sX-LDA gives cubic NaCaTlSn (F-43m) a calculated E_gap of 0.1 eV.
GGA-PBEsol predicts that the (10-10) facet of hexagonal Fe6SiGe2 (P-62m) (5.6 Å film) has a calculated E_gap of 0.0 eV.
LDA predicts that the (110) facet of tetragonal GeTe2 (I-42d) (8.2 Å film) (remark: doubtful: the gap is so narrow that the bands may be crossed or inverted) has a calculated E_gap of 0.1 eV. As measured, GeTe2 (phase not stated) has an optical gap of 0.84 eV (film, annealed at 80 °C, partly crystallised, Tauc plot).
BEEF-vdW predicts that the (101) facet of tetragonal Rh4Pt5Zn (P4/mmm) (10.8 Å film) has a calculated E_gap of 0.0 eV.
HSE predicts that the (11-20) facet of hexagonal MgCuP (P63mc) (11.8 Å film) (remark: doubtful: the cells may differ in a second way, such as a distortion that only some of them made, so their differences needn't come from the stated change) has a calculated E_gap of 1.3 eV.
HSE gives tetragonal AgCu4 (P4/nmm) a calculated E_gap of 0.0 eV.
HSE06+D3(BJ) predicts that a 2D sheet of monoclinic RhTeCl (C2/m) (2 layers) has a calculated E_gap of 1.9 eV. In the lab, bulk RhTeCl (C2/m) shows a band gap of 0.7 eV (295 K, transmission EELS excitation onset).
HSE predicts that the (100) facet of tetragonal Sc6RuCo (I4/mmm) (8.9 Å film) has a calculated E_gap of 0.0 eV.